CdI2-type titanium(II) chloride; rev-vdW-DF2; ΔH_f: -1.6 eV per atom; vs expt.: formation enthalpy = -513.8 kJ/mol (298 K)
LiLuF4 [I41/a]; BLYP; incompressibility: 79 GPa; vs expt.: bulk modulus = 85 GPa (scheelite, 298 K, Birch-Murnaghan fit, synchrotron powder XRD)
B1 strontium monotelluride; rVV10; elastic stiffness c33: 82.0 GPa; elastic stiffness c44: 14.7 GPa; elastic stiffness c66: 14.7 GPa
Na2MnGe2Se6 [I4/mcm]; r²SCAN+D3 (remark: D3 may have made this false); lattice parameter along the a axis: 7.729 Å; cell length c: 18.960 Å; vs expt.: a = 7.772, c = 19.077 Å (153 K, diffraction)
half-Heusler TiPtSn [F-43m]; vdW-DF2; cell volume per atom: 22 Å3/atom; vs expt.: volume = 19.48 Å³/atom (diffraction)
Bi4O3(BO3)2 [P2_1/c]; HSEsol; lattice parameter along the a axis: 11.041 Å; cell length b: 6.563 Å; cell length c: 10.982 Å; unit-cell angle β: 91.00 °
reedmergnerite (NaSi3BO8); r²SCAN0; calculated minimum direct energy gap: 8.51 eV
PtHg2 [P4/mmm]; AM05; v_L: 3.12 km s⁻¹; shear-wave speed: 1.44 km s⁻¹; Debye temperature: 169 K; vs expt.: Debye temperature = 167 K (tetragonal, from two-phase Hg63Pt37 sample, Mössbauer recoil-free fraction)
Cu2ZnGeSe4 [I-4]; LDA; lattice parameter along the a axis: 5.499 Å; cell length c: 10.947 Å; vs expt.: a = 5.607, c = 11.04 Å (powder XRD)
NdN [Fm-3m]; r²SCAN-L; cell volume per atom: 17 Å3/atom; vs expt.: volume = 16.58 Å³/atom (diffraction)
cubic zirconium(IV) carbide; vdW-DF-cx; elastic stiffness c33: 498 GPa; elastic stiffness c44: 153 GPa; elastic stiffness c66: 153 GPa; vs expt.: C44 = 160 GPa (roughly, at room temperature, from phonon dispersion curves)
dirubidium carbonate [P2_1/c]; HSE06; calculated E_g: 5.0 eV
grossite (monocalcium dialuminate); BEEF-vdW; cell volume per atom: 13 Å3/atom; vs expt.: volume = 12.42 Å³/atom (295 K, diffraction)
rock-salt BaSe [Fm-3m]; PBE+D3; elastic stiffness c33: 92.4 GPa; elastic stiffness c44: 14.8 GPa; elastic stiffness c66: 14.8 GPa
rubidium iron molybdate [P-3m1]; r²SCAN0; lattice parameter along the a axis: 5.666 Å; cell length c: 7.462 Å; vs expt.: a = 5.69, c = 7.48 Å
titanium tin carbide MAX phase; PBE0; cell volume per atom: 15 Å3/atom
iron(III) oxychloride [Pmmn]; RPBE (remark: it relaxed far from the starting structure); lattice parameter along the a axis: 3.414 Å; cell length b: 3.751 Å; cell length c: 9.526 Å; vs expt.: a = 3.79 Å (on the paper's own axes)
vuorelainenite (MnV2O4); vdW-DF2; spin moment per Mn atom: 3.79 μB; spin moment per V atom: 1.43 μB; vs expt.: ordered moment = 4.2 μB (for Mn, roughly, at 5 K, by neutron diffraction, on a powder), ordered moment = 1.3 μB (for V, roughly, at 5 K, by neutron diffraction, on a powder)
Cs2MgSn3Se8 [P212121], on the r2SCAN+rVV10 structure; HSE06 (remark: it relaxed far from the starting structure); calculated E_g: 2.1 eV; vs expt.: band gap = 1.92 eV (orthorhombic)
C14 TiCr2 [P6_3/mmc]; r²SCAN+D4; lattice parameter along the a axis: 4.847 Å; cell length c: 7.768 Å; vs expt.: a = 4.932, c = 7.961 Å (γ2, hexagonal high-temperature form, X-ray diffraction)
zinc-blende cadmium(II) telluride; r2SCAN; cell volume per atom: 35 Å3/atom; vs expt.: volume = 34.01 Å³/atom (diffraction)
Mn3Sn [P63/mmc]; revPBE+D3; lattice parameter along the a axis: 5.414 Å; cell length c: 4.338 Å; vs expt.: a = 5.674, c = 4.537 Å (Ni3Sn (D0_19) type, Sn-saturated at 475-635 C, X-ray diffraction)
ZnWO4 [P2/c]; HSE06; calculated minimum direct energy gap: 4.54 eV
Sn4As3 [R-3m]; PBEsol (remark: without LO-TO splitting); top zone-centre optical mode: 165 1/cm; vs expt.: Sn4As3 (R3m): highest zone-centre phonon = 178 cm⁻¹ (single crystal, polarized Raman)
NbIr [P4/mmm]; HSEsol; cell volume per atom: 15 Å3/atom; vs expt.: volume = 15.66 Å³/atom (diffraction)
niobium tin carbide MAX phase; B3LYP; lattice parameter along the a axis: 3.299 Å; cell length c: 13.796 Å; vs expt.: a = 3.243, c = 13.774 Å (293 K, powder XRD)
LaSbS2Br2 [P2_1/c]; RPBE (remark: it relaxed far from the starting structure); cell volume per atom: 38 Å3/atom; vs expt.: volume = 28.48 Å³/atom (diffraction)
spherocobaltite (cobaltous carbonate); PET-OMATPES (a learned potential that was trained on r²SCAN), at its own relaxed structure and not DFT's; cell volume per atom: 9 Å3/atom; vs expt.: volume = 9.37 Å³/atom (diffraction)
H4B2O4 [P21/c]; HSE06; calculated E_g: 6.4 eV
B11 TiAu [P4/nmm]; BEEF-vdW; cell volume per atom: 17 Å3/atom; vs expt.: TiAu (Pm-3m): volume = 17.23 Å³/atom (diffraction)
PbBiO2Cl [Cmcm], geometry optimized with r2SCAN; PBE0; calculated E_g: 3.8 eV; vs expt.: optical gap = 2.45 eV (at an unstated temperature, by diffuse reflectance, on a powder)
Ag2GeS3 [Cmc2_1]; HSEsol; calculated minimum direct energy gap: 1.80 eV; vs expt.: smallest direct gap = 2.13 eV (powder, UV-vis diffuse reflectance)